Simulation summary

Q: What does PBE give for IrNiC [Fdd2]?
A: The net magnetic moment is 0.00 μB/atom.

Q: What does PBEsol give for Hf2NbVO8 [Cmm2]?
A: The net magnetic moment is 0.17 μB/atom.

Task: estimate the PBE+U result for Gd2RuMnO6 [Fm-3m].
Answer: net magnetic moment 1.87 μB/atom

Task: estimate the r²SCAN result for β-titanium.
Answer: net magnetic moment 1.45 μB/atom

Q: What does r²SCAN give for LaGdCuO4 [Cmcm]?
A: The net magnetic moment is 1.00 μB/atom.

Q: What does PBEsol give for Au3Fe [C2/m]?
A: The net magnetic moment is 0.76 μB/atom.
Measurements on Au3Fe (alloy, Fm-3m) find a saturation moment per atom of 0.725 μB.

Q: What does r²SCAN give for SrZnMnF7 [C2]?
A: The net magnetic moment is 0.40 μB/atom.

Task: estimate the PBE result for Fe2Co3Au3 [Pmmm] (pressurized to 8 GPa).
Answer: net magnetic moment 1.36 μB/atom

Q: What does PBE give for Al5Co2MnPtNi [Pm]?
A: The net magnetic moment is 0.09 μB/atom.

Task: estimate the PBEsol result for rutile vanadium(IV) oxide [P42/mnm] ((001) plane strained biaxially by -2%).
Answer: net magnetic moment 0.33 μB/atom

Task: estimate the SCAN result for LaMnPO [P4/nmm] (at 4 GPa).
Answer: net magnetic moment 0.00 μB/atom

Q: What does PBEsol give for TaCo2Al [P4/mmm] (spins alternating (001) planes)?
A: The net magnetic moment is 0.00 μB/atom.
As measured, TaCo2Al (Fm-3m) has a saturation moment per atom of 0.375 μB.

Task: estimate the revPBE result for Fe4Ta2O9 [P-3c1].
Answer: net magnetic moment 1.07 μB/atom

Task: estimate the r²SCAN result for CrVO4-type iron(III) vanadate (remark: not the ground state).
Answer: net magnetic moment 0.83 μB/atom

Q: What does PBE give for ordered Ti0.5Zr0.5N [P-6m2] (constrained to the HfZrN2 lattice)?
A: The net magnetic moment is 0.15 μB/atom.

Task: estimate the PBEsol result for Fe2PtPd [P4/mmm] (-2% biaxial strain in the (100) plane).
Answer: net magnetic moment 1.62 μB/atom

Q: What does PBE give for CoFe [Cmme]?
A: The net magnetic moment is 2.15 μB/atom.
When CoFe (Pm-3m) is measured, the saturation moment per atom is 2.5 μB (0 K).

Task: estimate the LDA result for Ni3Fe5 [Cmm2] (at 12 GPa).
Answer: net magnetic moment 1.70 μB/atom
Experimentally, Fe0.625Ni0.375 (alloy) at ambient pressure has a saturation moment per atom of 1.914 μB (2 K, mean moment, mainly fcc).

Q: What does PBEsol give for ordered Hf0.5Zr1.5CrN3 [P-3m1]?
A: The net magnetic moment is 0.39 μB/atom.

Task: estimate the r²SCAN result for Co2NiCu [Pmm2] (-2.4% biaxial strain in the (001) plane).
Answer: net magnetic moment 1.06 μB/atom

Q: What does RPBE give for CoCu5 [P4/mmm]?
A: The net magnetic moment is 0.29 μB/atom.

Task: estimate the PBE+U result for Sr3Re2FeO9 [P63mc].
Answer: net magnetic moment 0.28 μB/atom

Task: estimate the WC result for SrFeO2 [P4/mmm] (in the ferromagnetic phase).
Answer: net magnetic moment 0.78 μB/atom

Task: estimate the r²SCAN result for Pb2FeTaO6 (lead ferrotantalate) [Fm-3m] (under uniaxial strain of +1% in the [111] direction) (remark: not the ground state).
Answer: net magnetic moment 0.50 μB/atom